Computed values

Within DFT-PBEsol, Zr2PdZn in P4/mmm, #123 is found to have a formation enthalpy of -0.45 eV atom⁻¹.

An ultrathin sheet of NbWTe3S was studied in DFT-PBEsol, where its formation enthalpy equals -0.42 eV atom⁻¹.

wolframite-type ScTaO4 in P2/c was studied in DFT-PBE (remark: doubtful: it includes the strain energy of another functional's geometry), where its formation enthalpy equals -3.17 eV atom⁻¹.

α-SnO in P4/nmm was studied in SevenNet-l3i5 (machine-learned potential) (remark: doubtful: it includes the strain energy of another functional's geometry), where its formation enthalpy equals -1.27 eV atom⁻¹. Measurements on it find a formation enthalpy of -68.4 kcal/mol (single crystal, 298 K).

Sr4AlGa3Ge4 in P-6m2 was studied in SevenNet-l3i5 (machine-learned potential), where its formation enthalpy equals -0.52 eV atom⁻¹.

Within revPBE, Ba2PbTi3O9 in P3m1 is found to have a formation enthalpy of -2.78 eV atom⁻¹.

Within r2SCAN+rVV10, an ultrathin sheet of Bi2BrI5 in Cm, #8 (1 ML) (remark: doubtful: it includes the strain energy of another functional's geometry) is found to have a formation enthalpy of -0.78 eV atom⁻¹.

Y2Sc4AlGaN8 in P1 was studied in DFT (LDA) (remark: doubtful: it includes the strain energy of another functional's geometry), where its formation enthalpy equals -2.07 eV atom⁻¹.

Within DFT-PBE, GeBi2SeTe3 in R3m, #160 (remark: doubtful: it includes the strain energy of another functional's geometry) is found to have a formation enthalpy of -0.23 eV atom⁻¹.

Within DFT-PBEsol, Sr2LaRuO6 in R-3, #148 is found to have a formation enthalpy of -2.47 eV atom⁻¹.

C14 ZrMn2 in P63/mmc was studied in DFT-PBEsol, where its formation enthalpy equals -0.23 eV atom⁻¹. In experiments on it, the formation enthalpy is -66.6 kJ/mol (high-temperature drop calorimetry).

Within DFT-r2SCAN, CsTeO4 in I41/amd is found to have a formation enthalpy of -0.83 eV atom⁻¹.